Simulation summary

| crystal | space group | system | theory | remark | result | experiment |
|---|---|---|---|---|---|---|
| As₃GaLa₂Pd₄ | C222 | - | r2SCAN | - | lattice parameter a 6.150 angstrom; b lattice parameter 6.170 angstrom; unit cell dimension c 10.29 angstrom | - |
| Pt₄Sn | I4/m | (100) surface, d_slab = 9.4 Å | vdW-DF2 | - | work function φ 5.12 eV | - |
| AgMg₄SrZn₂ | R-3m | substitutional Cd on the Ag site, dopant: Cd, 14.3% | r2SCAN | - | N(E) within ~0.4 eV of EF 0.410 states/eV per atom | - |
| InPRb | C2/m | neutral F interstitial, 36-atom supercell, elemental reference states | HSE06 | doubtful: it includes the strain energy of another functional's geometry | defect formation enthalpy ΔHf -3.19 eV | - |
| CuNi₄Pt₅ | P4/mmm | (110) surface, d_slab = 7.6 Å | r2SCAN | - | net magnetic moment μ 0.58 μB per atom | - |
| AuIn₄IrSr₂ | Amm2 | neutral Au vacancy, supercell of 32 atoms | r2SCAN | - | N(E) within ~0.4 eV of EF 0.469 states/eV per atom | - |
| Al₅Mo | R-3c | substitutional Ni on the Al site (next to 9 Al and 3 Mo), 1-in-40 replacement | HSE06 | - | N(E) within ~0.4 eV of EF 0.147 states/eV per atom | - |
| CoMgZn₁₂ | C2/m | (110) surface, d_slab = 11.7 Å | HISS | doubtful: it includes the strain energy of another functional's geometry | specific surface energy 1.17 J m⁻² | - |
| Ba₂Ga₄Pt₅ | Fmmm | neutral Pt vacancy (site 1 of 3), supercell of 33 atoms | r2SCAN | - | largest host-atom relaxation distance 0.134 angstrom | - |
| Rh₃W | P6₃/mmc | substitutional Sn on the W site, dopant: Sn, 25% | revTPSS | - | N(E) within ~0.4 eV of EF 0.747 states/eV per atom | - |
| AgF₄Sb | P4/mmm | - | PBEsol | - | mean atomic volume 14.4 Å3/atom | - |
| MgCdTe2 | Pmn21 | (100) surface, 11.4 Å film | vdW-DF-cx | - | conduction band minimum below the vacuum level 3.72 eV | - |
| B₂Fe₂Gd | I4/mmm | (101) surface, d_slab = 13.4 Å | HSEsol | doubtful: it includes the strain energy of another functional's geometry | specific surface energy 1.62 J m⁻² | - |
| zinc-blende CdS | - | - | PBEsol+D3 | - | mean atomic volume 24.3 Å3/atom | volume = 24.81 Å³/atom (diffraction) |
| IrNi₂Rh | P4mm | substitutional Al on the Ni site (next to 4 Ir and 8 Ni), 1-in-16 replacement | PBEsol | doubtful | total spin moment ms of the cell 1.241 μB | - |
| InPd₄Pt₄ | I4/mmm | - | r2SCAN | - | elastic stiffness coefficient c33 257.9 GPa; elastic stiffness coefficient c44 89.57 GPa; energy relative to the composition-weighted average of Pt₈In and Pd₈In in their I4/mmm forms -30.52 meV per atom; polycrystalline Poisson's ratio ν (Hill average) 0.370; vL (polycrystal) 4.291 km s⁻¹; transverse elastic wave velocity in the polycrystal 1.949 km s⁻¹ | - |
| Cs₂Se₄TlV | I-42m | (100) surface, d_slab = 4.2 Å | HSE06 | - | calculated bandgap energy 2.55 eV | - |
| CaGeMg | Pnma | (001) surface, d_slab = 16.6 Å | HSE06 | - | conduction band minimum below the vacuum level 2.28 eV | - |
| KZrSe2F | P21/m | - | r2SCAN | - | lattice parameter a 7.651 angstrom; b lattice parameter 3.886 angstrom; unit cell dimension c 9.021 angstrom; density ρ 4.007 g cm⁻³; average distance from each atom to its closest neighbor 2.397 angstrom; β (conventional cell) 108.3 degrees | - |
| Ag9Cu | Pmmm | (110) surface, 6.9 Å film | HSE12s | doubtful | N(E) within ~0.2 eV of EF 0.208 states/eV per atom | - |
| Ag₂F₈Sb | C2/m | - | SevenNet-l3i5 (machine-learned potential) | - | GH 5.19 GPa; Hill-averaged Young's modulus 14.53 GPa; polycrystalline Poisson's ratio ν (Hill average) 0.401; vL (polycrystal) 2.653 km s⁻¹; transverse elastic wave velocity in the polycrystal 1.079 km s⁻¹; elastic-constant Debye temperature TD 142.6 K | - |
| AgSSb | Pnma | - | r2SCAN+D3(BJ)-ATM | - | orientationally averaged effective hole mass (harmonic average) 0.217 m_e | - |
| Ba2In7Al | P-4m2 | neutral H interstitial, 40-atom cell | PBEsol | - | N(E) within ~0.4 eV of EF 0.299 states/eV per atom | - |
| rock-salt InAs | Fm-3m | Ru substituting for In, 1 in 16 | r2SCAN | - | lattice parameter a 5.664 angstrom; mean distance between the dopant and its 6 nearest neighbours 2.502 angstrom; relative variation of the volume per atom -1.082 % | - |
| Hf6BGe2 | P31m | neutral Hf vacancy (11-fold site), 27-atom cell | r2SCAN | - | average outward displacement of the defect's nearest neighbors -0.033 angstrom; largest host-atom relaxation distance 0.129 angstrom | - |
| ordered In₀.₈₇₅Al₀.₁₂₅Sb | P1 | substitutional Pb on the In site (site 7 of 7), 1-in-14 replacement | HSE06 | doubtful | substitution energy E_sub 1.19 eV | - |
| TaPt5 | Cmmm | - | OFR2 | - | N(E) within ~0.2 eV of EF 0.736 states/eV per atom | - |
| CsF₆FeGa | P312 | (11-20) surface, d_slab = 5.4 Å | HISS | - | calculated bandgap energy 5.00 eV | - |
| ordered Zn₁.₅Cd₀.₅TaN₃ | C2 | - | HSE06 | - | calculated bandgap energy 2.52 eV | - |
| Al₁₀Cu₂Pt₃ | I4/mmm | neutral H interstitial, 30-atom supercell, elemental reference states | MACE-MPA-0 (machine-learned potential) | - | defect formation enthalpy ΔHf 0.51 eV | - |
| CdMg₂O₃ | Cc | (010) surface, d_slab = 10.1 Å | HSE06 | - | conduction band minimum below the vacuum level 3.14 eV | - |
| AgCu | R-3m | (11-20) surface, d_slab = 4.1 Å | PBEsol | - | specific surface energy 1.36 J m⁻² | - |